Y3NbO7 (space group Cmcm) by r2SCAN+D3(BJ)-ATM (remark: doubtful) => effective mass of electrons 1.97 m₀
K3H2Br (space group P-3m1) by HSE06+BSE => binding energy Eb of the lowest-energy direct exciton 1.153 eV, energy of the lowest optically active exciton 3.682 eV, index of refraction at 589 nm (excitons included) 1.926
BaAsH (space group R3m) by GLLB-SC => mh* (harmonic average over directions) 0.356 m₀
CoCuAl2 (space group Cmme) by WC (remark: doubtful: it includes the strain energy of another functional's geometry) => formation energy from the elements -0.4 eV atom⁻¹
KCdSbCl6 (space group P312), -3% biaxial (0001) strain at constant perpendicular cell length by HISS+SOC => lowest Γ-point phonon frequency excluding acoustic modes (imaginary reported as negative) 17.16 cm^-1
Li2YScS4 (space group P2/m) by EV93 (remark: doubtful) => effective mass of electrons 0.64 m₀
diiron boride (space group C2/m) by optB86b-vdW+SOC => D(E) averaged from about 0.2 eV below to about 0.2 eV above EF 0.739 states/eV per atom, maximum spin magnetic moment on a single atom 1.969 μB, magnitude of the largest atomic orbital magnetic moment 0.050 μB [expt.: Fe2B (tetragonal CuAl2-type, I4/mcm): ordered moment 1.9 μB (for Fe)]
SnGeSi (space group P-3m1) by AM05 => formation energy from the elements 0.1 eV atom⁻¹